Formula & Symmetry & Case & Method & Result & lab value \\
\hline
Pd8Sn2Ge & P4/mmm & - & r2SCAN & net magnetic moment 0.0 μB per atom & - \\
cubic Fe$_3$Ir & No. 225 & - & r2SCAN & bulk modulus 223 GPa & - \\
monoclinic Sc$_3$Hf$_3$N$_5$ & No. 12 & (20$\bar{1}$) face & r2SCAN & surface energy 1.6 J/m² & - \\
monoclinic Sc$_2$Sn$_2$O$_7$ & No. 14 & - & r2SCAN & net magnetic moment 0.0 μB per atom & - \\
LaNi2Ge2 & I4/mmm & - & r2SCAN, harmonic & lowest optical phonon at Γ (negative if imaginary) by r2SCAN 34 cm⁻¹; highest phonon at Γ without the LO shift by r2SCAN 236 cm⁻¹; lowest phonon among the waves that double the cell (negative if imaginary) by r2SCAN 27 cm⁻¹; most imaginary phonon (negative, or 0 if there is none) by r2SCAN 0 cm⁻¹; top of the phonon spectrum by r2SCAN 236 cm⁻¹; mean phonon frequency by r2SCAN 148 cm⁻¹ & - \\
half-Heusler ScAuSn & - & - & r2SCAN & net magnetic moment 0.0 μB per atom & - \\
monoclinic Sc$_2$AlN & No. 15 & temperature: 300, mass of: Al, mass: 7.0 & Boltzmann equation in r2SCAN, with Al's mass set to 7 & mean width of the phonons, as a share of their frequency, at 300 K by the Boltzmann equation in r2SCAN, with one element's mass changed 1.30 %; share of the lattice thermal conductivity that is tunnelling between modes at 300 K by the Boltzmann equation in r2SCAN, with one element's mass changed 3.00 %; share of the heat-carrying phonons' scattering that is by four-phonon collisions at 300 K by the Boltzmann equation in r2SCAN, with one element's mass changed 3.0 %; free path beyond which half of the heat is carried at 300 K by the Boltzmann equation in r2SCAN, with one element's mass changed 81.0 nm & - \\
CdO & Fm-3m & - & r2SCAN & density 8.18 g/cm³; energy above competing phases -339 meV/atom; cohesive energy 3.21 eV/atom & density 8.15 g/cm³ (293 K, crystalline), cohesive energy 148 kcal/mol \\
ScTe5 & Cmcm & - & r2SCAN+rVV10 & net magnetic moment 0.0 μB per atom & - \\
rhombohedral gallium telluride & No. 160 & (0001) face & r2SCAN+D4 & surface energy 0.1 J/m² & - \\
corundum-type indium oxide & No. 167 & - & r2SCAN & net magnetic moment 0.0 μB per atom & - \\
rhombohedral UHfZr$_2$C$_4$ & No. 160 & - & r2SCAN & bulk modulus 212 GPa & - \\
tetragonal Hf$_4$NbC$_4$ & No. 87 & (001) face & r2SCAN & work function 3.6 eV & - \\
scheelite-type neodymium arsenate & - & - & r2SCAN & static dielectric constant 12 & - \\
TiCrRh2B2 & P-62m & - & r2SCAN & formation energy -0.6 eV per atom & - \\
tetragonal CuIn$_2$AsTe$_2$ & No. 119 & - & HSE06 & lattice thermal conductivity in its best direction at 300 K by the Boltzmann equation in HSE06 9.10 W/(m K) & - \\
rhombohedral La$_2$CoGaO$_6$ & No. 148 & - & r2SCAN & volume 11 Å³ per atom & - \\
tetragonal HgZnSe$_2$ & No. 122 & - & r2SCAN+rVV10 & change of the mean refractive index with pressure -20.05 10⁻³ per GPa; largest stress-optic coefficient 24.19 per TPa; largest acousto-optic figure of merit for longitudinal sound 42.92 10⁻¹⁵ s³/kg; largest Brillouin figure n⁷p²/ρv 1030.8 10⁻⁹ m² s/kg & - \\
monoclinic Ca$_2$MgIrO$_6$ & No. 14 & (111) face & r2SCAN & surface energy 1.4 J/m² & - \\
trigonal BiGaTeO$_6$ & No. 149 & - & HSE06 & lattice thermal conductivity in its best direction at 300 K by the Boltzmann equation in HSE06 5.00 W/(m K) & - \\
trigonal Hf$_2$(CN$_2$)N$_2$ & No. 164 & - & a learned potential, harmonic, on a structure that the potential relaxed and DFT didn't & lowest optical phonon at Γ (negative if imaginary) by a learned potential 116 cm⁻¹; highest phonon at Γ without the LO shift by a learned potential 2093 cm⁻¹; lowest phonon among the waves that double the cell (negative if imaginary) by a learned potential 15 cm⁻¹; most imaginary phonon (negative, or 0 if there is none) by a learned potential 0 cm⁻¹; top of the phonon spectrum by a learned potential 2278 cm⁻¹; mean phonon frequency by a learned potential 497 cm⁻¹ & - \\
Fe5Ge2B & I4/mcm & - & r2SCAN & formation energy 0.0 eV per atom & - \\
rhombohedral BiZnO$_3$ & No. 146 & - & r2SCAN+rVV10 & net magnetic moment 0.0 μB per atom & - \\
wurtzite AlN & P63mc & - & HSE06 & volume 10 Å³ per atom & volume 10.43 Å³/atom (diffraction) \\